Calculated properties

Formula; Symmetry; System; Theory; Remark; Result; expt.
CuSn2; Amm2; at 1.5 GPa; DFT (PBEsol); -; density of states within about 0.2 eV of the Fermi energy 0.426 states/eV per atom; -
palladium aluminum silicide (PdAl2Si2); P-3m1; -; DFT-LDA; -; density of states within about 0.2 eV of the Fermi energy 0.304 states/eV per atom; -
Ge2SbGaTe5; P3m1; +1% (0001) biaxial strain; rev-vdW-DF2; doubtful; density of states within about 0.2 eV of the Fermi energy 0.279 states/eV per atom; -
CrTiCN; P4/mmm; -3% uniaxial strain along [100]; PW91; not the ground state; "density of states within about 0.2 eV of the Fermi energy 0.621 states/eV per atom; average Fermi velocity 3.264 10⁵ m/s; degree of spin polarisation around EF 46.59 %; largest atomic spin magnetic moment 1.768 μB"; -
VMnZn6 intermetallic; P4/mmm; -0.8% (001) biaxial strain; DFT (PBEsol); doubtful; "density of states within about 0.2 eV of the Fermi energy 0.411 states/eV per atom; degree of spin polarisation around EF -0.81 %; largest atomic spin magnetic moment 2.381 μB; ΔE vs. the undeformed cell 1.222 meV/atom; average in-plane stress (tensile positive) -1.457 GPa"; -
barium strontium ruthenium oxide (BaSrRu2O6); Amm2; (010) plane strained biaxially by +1%, remaining dimensions unchanged; DFT (PBEsol); -; "density of states within about 0.2 eV of the Fermi energy 0.638 states/eV per atom; ΔE vs. the undeformed cell 2.885 meV/atom; average in-plane stress (tensile positive) 3.921 GPa"; -
wüstite (FeO); -; +2.4% (111) biaxial strain; WC; -; "density of states within about 0.2 eV of the Fermi energy 0.654 states/eV per atom; average Fermi velocity 2.908 10⁵ m/s; degree of spin polarisation around EF -99.07 %; largest atomic spin magnetic moment 3.417 μB; ΔE vs. the undeformed cell 6.370 meV/atom; average in-plane stress (tensile positive) 4.393 GPa"; FeO (Fm-3m): ordered moment 4.03 μB (for Fe, for the composition Fe₀.₉₉O, at 8 K, by neutron diffraction, on a powder)
HfTiN2; C2/m; -; DFT (PBE); -; density of states within about 0.2 eV of the Fermi energy 0.410 states/eV per atom; -
PbSiCSn; -; 2D sheet; DFT (PBE); -; density of states within about 0.2 eV of the Fermi energy 0.251 states/eV per atom; -
CoPt2Fe intermetallic; I-4m2; -; DFT (PBEsol); -; "density of states within about 0.2 eV of the Fermi energy 0.898 states/eV per atom; average Fermi velocity 2.985 10⁵ m/s; degree of spin polarisation around EF -48.68 %; largest atomic spin magnetic moment 2.881 μB; Drude plasma energy ħω_p averaged over directions 5.000 eV; basal-plane Drude plasma energy ħω_p 4.858 eV"; -
Ir2GeSi2; I4/mmm; (001) plane strained biaxially by +2.25%, remaining dimensions unchanged; revPBE; -; density of states within about 0.2 eV of the Fermi energy 0.441 states/eV per atom; -
Fe5Ni3 intermetallic; C222; +2% (001) biaxial strain; DFT-LDA; -; "density of states within about 0.2 eV of the Fermi energy 0.848 states/eV per atom; degree of spin polarisation around EF -62.45 %; largest atomic spin magnetic moment 2.718 μB"; -
hafnium zirconium titanium nitride (HfZr2Ti2N5); R-3m; -; DFT (PBE); -; density of states within about 0.2 eV of the Fermi energy 0.356 states/eV per atom; -
Zr2TiSSe5; Cm; -1% uniaxial strain along [010]; PBE+D3(BJ); -; "density of states within about 0.2 eV of the Fermi energy 0.154 states/eV per atom; ΔE vs. the undeformed cell 0.811 meV/atom; stress along the uniaxial loading direction (positive for tension) -1.032 GPa"; -
TaMoS2Se2; P-6m2; +3% (0001) biaxial strain; DFT-LDA; doubtful: the average over energy may be far from the value at the Fermi level itself, and can even change the other way; density of states within about 0.2 eV of the Fermi energy 0.444 states/eV per atom; -
ordered Sn0.5Ge0.5Se2; P-3m1; -; optB86b-vdW; doubtful; density of states within about 0.2 eV of the Fermi energy 0.236 states/eV per atom; -
D022 Pd3Ta; -; -; DFT (PBEsol); -; "density of states within about 0.2 eV of the Fermi energy 0.355 states/eV per atom; average Fermi velocity 5.336 10⁵ m/s; isotropic shear modulus μ (Hill approximation) 100.1 GPa; Hill Young's modulus EH 263.7 GPa; elastic constant C11 322.4 GPa; elastic constant C12 214.4 GPa"; -
TiMoAl6 intermetallic; Cmmm; -; r2SCAN meta-GGA; -; density of states within about 0.2 eV of the Fermi energy 0.223 states/eV per atom; -
barium sodium phosphide (BaNaP6); Cm; -; RPBE+D3; -; density of states within about 0.2 eV of the Fermi energy 0.192 states/eV per atom; -
SbB3N4; Imm2; cell parameters taken from AlB3N4; r2SCAN+D3(BJ); -; density of states within about 0.2 eV of the Fermi energy 0.327 states/eV per atom; -
GdScFe4 intermetallic; F-43m; pressure: 12 GPa; DFT (PBE); not the ground state; "density of states within about 0.2 eV of the Fermi energy 0.872 states/eV per atom; degree of spin polarisation around EF -13.96 %; largest atomic spin magnetic moment 6.774 μB"; -
Ir2Pd intermetallic; I4/mmm; -3% [001] uniaxial strain; SCAN; -; density of states within about 0.2 eV of the Fermi energy 1.114 states/eV per atom; -
manganese cobalt nitride (Mn3CoN); R3m; -; DFT (PBE); doubtful; density of states within about 0.2 eV of the Fermi energy 1.427 states/eV per atom; -
iron silicide (Fe2Si); P63/mmc; -; DFT (PBEsol); doubtful: the average over energy may be far from the value at the Fermi level itself, and can even change the other way; "density of states within about 0.2 eV of the Fermi energy 0.987 states/eV per atom; degree of spin polarisation around EF -38.25 %"; -